When orthorhombic InSbSe3 [Fdd2, orthorhombic] is calculated with r²SCAN+rVV10, the formation energy is -0.5 eV per atom.
We ran r²SCAN+rVV10 on SnSe7 [P2] and found that its formation energy is -0.2 eV per atom.
We ran r2SCAN on triclinic RhHfO2(BO3) [P-1, triclinic] and found that its density is 7.67 g/cm³, its energy above competing phases is 135 meV/atom and its cohesive energy is 6.41 eV/atom.
We ran r2SCAN on monoclinic Sc2RhO5 [C2/c, monoclinic] and found that its volume is 12 Å³ per atom.
When CoSnWO6 [P-31c] is calculated with r²SCAN+U+rVV10, the calculated least direct gap is 2.54 eV.
We ran r2SCAN on Cr2Ga3Si [P4/mmm] and found that its formation energy is 0.1 eV per atom.
We ran AFQMC on cohesion (with the RPA's size correction) on rhombohedral LiSnBr3 [R3c, rhombohedral] and found that its cohesive energy by AFQMC is 3.10 eV per atom and its share of the cohesive energy that comes from correlation is 39 %.
When rhombohedral LiMg2BiTe [R3m, rhombohedral] is calculated with r²SCAN+rVV10, the calculated band gap is 1.4 eV.
When trigonal Li4InO2 [P-3m1, trigonal] is calculated with r2SCAN, the density is 3.89 g/cm³, the energy above competing phases is 12 meV/atom, the cohesive energy is 3.74 eV/atom and the states at Fermi level is 0.06 per eV per atom.
When rhombohedral Sc2GaN3 [R3m, rhombohedral] is calculated with r2SCAN, the formation energy is -1.5 eV per atom.
When LaMgTiN3 [Cc] is calculated with r2SCAN, the magnetic moment is 0.0 μB per atom.
We ran r²SCAN+rVV10 on trigonal silver indium diselenide [P3m1, trigonal] and found that its calculated band gap is 0.5 eV. Experiment gives AgInSe2 (I-42d) a band gap of 1.2 eV (powder, optical band gap).
We ran r²SCAN+U on CsWTcO5F [Imma] and found that its volume is 15 Å³ per atom.
We ran r²SCAN+U on V4O5 [P41] and found that its calculated band gap is 0.1 eV.
When rhombohedral zinc aluminum sulfide [R3, rhombohedral] is calculated with r2SCAN, the formation energy is -1.0 eV per atom.
We ran r²SCAN+rVV10 on orthorhombic VPdCuP2 [Pmn21, orthorhombic] and found that its density is 6.78 g/cm³, its energy above competing phases is 51 meV/atom, its cohesive energy is 4.64 eV/atom and its states at Fermi level is 0.39 per eV per atom.
We ran PBEsol+DMFT at 600 K with a fixed double counting, paramagnetic on half-Heusler TiFeSb (double counting: fixed, bands: pbesol, kelvin: 600) and found that its paramagnet's gap by DMFT is 0.0 eV, its mass enhancement by DMFT is 1.98, its electronic heat capacity coefficient γ by DMFT, per formula unit is 38.6 mJ/(mol K²), its paramagnet's largest lasting local moment along one axis by DMFT is 0.97 μB and its largest instantaneous local moment along one axis by DMFT is 1.88 μB.
We ran a test of r²SCAN+U's magnetic order (no splitting calculated) on tetragonal Li2CrVO4 [P4122, tetragonal] (remark: not an altermagnet) and found that its mean altermagnetic splitting in HSE06 is 0.000 eV.
When the (11-21) surface plane of hexagonal GaSnSb [P63/mmc, hexagonal] is calculated with r²SCAN+rVV10, the surface energy is 0.7 J/m².
We ran r2SCAN on rhombohedral Na2NiSc2O5 [R3m, rhombohedral] and found that its shear modulus is 71 GPa and its Young's modulus is 179 GPa.
When tetragonal KAgMnTe2 [P4/nmm, tetragonal] is calculated with r²SCAN+rVV10, the volume is 30 Å³ per atom.
When the (211) surface of CoIr7 [Fm-3m] is calculated with r2SCAN, the surface energy is 2.9 J/m².
We ran r²SCAN+U on monoclinic YFeSc2O6 [Pc, monoclinic] and found that its largest atomic moment is 3.96 μB, its magnetisation is 0.00 T and its lead of parallel spins over the best other order is -162 meV per magnetic atom.
When tetragonal Ag2GaAlTe4 [I-4, tetragonal] is calculated with r2SCAN, the volume is 31 Å³ per atom.